Formula & Space group & System & Functional & Remark & Result & lab value \\
\hline
TbPtP & F$\bar{4}$3m & - & BEEF-vdW & without LO-TO splitting & ω$_{max}$(Γ) 171 cm⁻¹ & - \\
PtPd$_5$ & C2/m & - & MACE-MPA-0 (machine-learned potential) & - & Voigt–Reuss–Hill shear modulus 52.20 GPa; E$_{VRH}$ 141.5 GPa; ν (Hill average) 0.355; polycrystalline P-wave velocity 4.226 km/s; shear sound speed (polycrystalline) 2.002 km/s; Debye temperature (elastic) 269.2 K & - \\
Li$_2$TlNbO$_4$ & I$\bar{4}$2m & - & HSE & - & D$_{calc}$ 5.436 g/cm³; avg. NN distance r$_{NN}$ 2.023 angstrom; cell parameter a 5.497 angstrom; c lattice constant 7.585 angstrom; mean distance between the lithium site and the 4 closest atoms 2.147 angstrom & - \\
Cu$_2$SiSe$_4$ & I$\bar{4}$2m & - & r²SCAN & - & N(E) within ~0.2 eV of E$_F$ 0.803 states/eV per atom & - \\
VAu$_4$ & C2/m & -2.4% (001) biaxial strain, out-of-plane dimension fixed & HSE & - & N(E) within ~0.4 eV of E$_F$ 0.214 states/eV per atom; largest single-site spin moment (m$_{max}$) 2.508 μB; strain-induced change in total energy 19.90 meV atom⁻¹; average in-plane stress (tensile positive) -8.363 GPa & unstrained VAu4 (I4/m): ordered moment 1 μB (for V, pulsed-field magnetization) \\
PbTiAs$_2$O$_8$ & P$\bar{3}$ & at the lattice parameters of BaTiAs$_2$O$_8$ & DD-RSH-CAM & - & calculated band gap 5.79 eV & - \\
Ba3Mg2Cu2Sb4 & P-3m1 & - & HSE & - & volume 30.6 Å^3/atom & - \\
Ti$_3$Nb$_2$Cr$_2$ & C2/m & - & GGA-PBEsol & - & lowest q = 0 optical phonon frequency ν$_{opt}$ (minus sign if imaginary) 108.8 cm⁻¹ & - \\
LiLaPt$_2$Al$_2$ & P$\bar{3}$m1 & - & LDA & - & calculated band gap 0.00 eV & - \\
Ga$_2$AlB$_2$N$_5$ & Imm2 & applied [010]–[001] shear of +3.6% & GGA-PBEsol & - & absorption edge at α = 10 μm⁻¹ 4.419 eV; 589 nm reflectivity 17.15 %; index of refraction at 589 nm 2.414; extinction coefficient at 589 nm 0.000; index of refraction at 193 nm 3.034; extinction coefficient at 193 nm 0.821 & - \\
Si$_5$CSn$_4$ & R3m & +1% (11$\bar{2}$0) biaxial strain, out-of-plane dimension fixed & optPBE-vdW & - & N(E) within ~0.2 eV of E$_F$ 0.080 states/eV per atom & - \\
MgCePt$_2$P$_2$ & P$\bar{3}$m1 & - & GGA-PBEsol & - & N(E) within ~0.2 eV of E$_F$ 1.541 states/eV per atom & - \\
CoPt$_7$ & Fm$\bar{3}$m & - & HSE & doubtful & lowest q = 0 optical phonon frequency ν$_{opt}$ (minus sign if imaginary) 80.61 cm⁻¹ & - \\
NaCa2Fe2N3 & Cc & - & r²SCAN & doubtful & formation enthalpy -0.63 eV/atom & - \\
Pt$_6$In & R$\bar{3}$ & - & r²SCAN & - & N(E) within ~0.2 eV of E$_F$ 0.767 states/eV per atom & - \\
Pt$_5$Ga$_3$ & Pbam & - & r²SCAN & - & N(E) within ~0.4 eV of E$_F$ 0.279 states/eV per atom & - \\